Calculated properties

HSE06 hybrid DFT predicts that Ce3UB3C5 in Pmm2 (remark: doubtful: it includes the strain energy of another functional's geometry) has a ΔH_mix relative to U4B3C5 (Pmm2) and Ce4B3C5 (Pmm2) of 11.76 meV atom⁻¹. BEEF-vdW predicts that Ti substituting for V (next to 8 V) in V7Co in Im-3m (1 in 28) (remark: doubtful: it includes the strain energy of another functional's geometry) has a ΔE_sub of 0.45 eV. HSE06 hybrid DFT gives vanadium-site Ti (Ti(V)) in spinel Mg2VO4 (1 out of 4) a ΔE_sub of -2.03 eV. vdW-DF-C09 gives Ti7Co6(10-11) in R-3m (film thickness 8.3 Å) (remark: doubtful: it includes the strain energy of another functional's geometry) a surface energy of 3.18 J/m2. MACE-MPA-0 (machine-learned potential) gives BaSrCuSi2O7 in P21 a Voigt–Reuss–Hill shear modulus of 37.28 GPa, an isotropic Young's modulus in the Voigt–Reuss–Hill (VRH) scheme of 97.03 GPa, an ω_max(Γ) of the simulation cell of 937.6 1/cm, a ΔH_mix relative to Ba2CuSi2O7 (P-421m) and Sr2CuSi2O7 (P-421m) of -1.024 meV atom⁻¹, a Poisson's ratio from the Hill-averaged bulk and shear moduli of 0.301 and a longitudinal acoustic velocity (polycrystalline average) of 5.595 km/s. r2SCAN+SOC gives AuIn in P63/mmc a mean density of states in a window of roughly ±0.4 eV centred on E_F of 0.394 states/eV per atom. In experiments on GeS (Pnma), the volume is 20.48 Å³/atom (diffraction). r2SCAN+rVV10 predicts that GeS in Amm2 has a volume of 21.2 Å³ per atom. HSE06 hybrid DFT predicts that a film, in (100) orientation, of Mg3Hf2TiN6 (≈13-Å-thick layer with the outermost Mg substituted by Ca, indices in the ordered crystal's lattice basis) has a calculated energy band gap of 1.81 eV. HSE06 hybrid DFT gives CoCrAs2(100) in Pmn21 (film thickness 5.2 Å) a magnetic moment of 1.08 Bohr magnetons per atom. DFT (PBEsol) gives BaPdAg2Ga4(10-10) in R-3m (film thickness 3.8 Å) (remark: doubtful) a mean density of states in a window of roughly ±0.2 eV centred on E_F of 0.559 states/eV per atom. HSE06 hybrid DFT predicts that tetragonal scheelite LuNbO4(001) (film thickness 5.4 Å) has a surface energy of 0.84 J/m2. HSE06 hybrid DFT gives FeRh4Si2 in R-3m a mean density of states in a window of roughly ±0.4 eV centred on E_F of 0.223 states/eV per atom, a degree of spin polarisation around E_F of -9.87 % and a highest spin magnetic moment among all atomic sites of 3.579 Bohr magnetons. r2SCAN meta-GGA gives MgScZr2(110) in P4mm (film thickness 11.1 Å) a vacuum work function of 3.53 eV. DFT (PBEsol) gives a neutral Mg-on-Al antisite (site 2 of 3) in MgLa2Zn3Al4 in P-4m2 (30-atom cell) a mean density of states in a window of roughly ±0.4 eV centred on E_F of 0.359 states/eV per atom. DFT (PBEsol) predicts that ordered Zr0.5Ti2.5Pt2Ni in Pm (remark: doubtful: the cell and its end members may not have kept one structure) has a ΔH_mix relative to Ti3Pt2Ni (P21/m) and Zr3Pt2Ni (P21/m) of 12.91 meV atom⁻¹. DFT (PBEsol) gives Rh3Sn in Fmmm (remark: doubtful: it relaxed to a cell whose proportions differ from the given one's by over 8%) a mean density of states in a window of roughly ±0.4 eV centred on E_F of 1.081 states/eV per atom, a Voigt–Reuss–Hill shear modulus of 91.29 GPa, an isotropic Young's modulus in the Voigt–Reuss–Hill (VRH) scheme of 242.2 GPa, a single-crystal elastic constant C11 of 324.1 GPa, a single-crystal elastic constant C12 of 180.8 GPa and a single-crystal elastic constant C13 of 188.5 GPa. HSE06 hybrid DFT predicts that Ti-site Hf (Hf(Ti)) in full-Heusler TiNi2Sn (1 out of 8) has a mean density of states in a window of roughly ±0.4 eV centred on E_F of 0.383 states/eV per atom. In the lab, undoped Sb2S3 (orthorhombic) shows a band gap of 1.7 eV (0 K, approximate). DFT-LDA gives Sb-site As (As(Sb)) (site 1 of 2) in Sb2S3 in P21/c (1 out of 16) a calculated widest gap in the density of states around E_F of 1.429 eV and a calculated gap between the highest occupied and lowest unoccupied levels of 1.429 eV. BEEF-vdW predicts that Zn4CdS4Se in I-4 has a directional harmonic mean hole mass ⟨1/m_h*⟩⁻¹ of 0.345 mₑ. DFT-LDA predicts that Ag-site Hg (Hg(Ag)) in AgCNS in Pnnm (1 out of 8) (remark: doubtful: the moment doesn't fit the electron count, so bands are partly filled on this k-mesh) has a net spin magnetic moment per cell of 0.568 Bohr magnetons and a highest spin magnetic moment among all atomic sites of 0.225 Bohr magnetons. DFT (PBEsol) predicts that Sr5AgZn4(101) in P4/mmm (film thickness 3.7 Å) has a vacuum work function of 2.98 eV. MS1 predicts that YScPd2Ga2 in P-3m1 has a mean density of states in a window of roughly ±0.2 eV centred on E_F of 0.546 states/eV per atom. WC predicts that a neutral Te vacancy (V(Te)) (next to 1 Bi, 3 In and 2 Sb) in In2BiSbTe4 in P2/m (32-atom simulation cell) has a calculated gap between the highest occupied and lowest unoccupied levels of 0.000 eV. r2SCAN meta-GGA predicts that Ni substituting for Pt in PtB in R-3m (1 in 14) (remark: doubtful) has a mean density of states in a window of roughly ±0.4 eV centred on E_F of 0.211 states/eV per atom.